Computed values

Experimentally, TiN (Fm-3m) has a volume of 9.49 Å³/atom (diffraction). revPBE gives TiN (titanium nitride) a mean atomic volume of 10 Å^3/atom.

Experiment gives In (tetragonal, I4/mmm) a density of 7.29 g/cm³ (calculated from X-ray cell). DFT-PBE gives In (indium) in Pm-3m (remark: doubtful) a ρ_calc of 6.595 g cm⁻³, a mean nearest-neighbour (NN) spacing of 3.069 angstrom and an average In-site bond length (6 nearest neighbors) of 3.069 angstrom.

RPBE predicts that Sn2SrCaO6 in P4/mmm has a CBM effective mass of 0.20 mₑ.

PET-OMAD-S+D3(BJ) (machine-learned potential) predicts that Al3In5N4P4 in P3m1 (+3% biaxial strain in the (0001) plane) has a mean atomic volume of 18 Å^3/atom.